compound & space group & functional & volume [Å³ per atom] & experiment \\
\hline
Cd & I4/mmm & PBEsol & 21.4 & Cd (P63/mmc): volume 21.59 Å³/atom (diffraction) \\
L10 AgPd & P4/mmm & MACE-MPA-0 (machine-learned potential) & 16.7 & - \\
ordered Mg0.5Zn0.5S0.25Te0.75 & Pmm2 & PBEsol & 27.9 & - \\
PdPtSi2 & Pmn21 & PBEsol & 14.8 & - \\
Co2MoVSi2 & Pmn21 & PBEsol & 12.0 & - \\
ordered AlP0.4As0.6 & Cm & GFN1-xTB (tight binding) & 21.5 & - \\
α-NaH2N & Fddd & PBEsol & 11.3 & volume 11.79 Å³/atom (diffraction) \\
SnSi2Ge3 & I-4m2 & PET-OMat-S (machine-learned potential) & 24.4 & - \\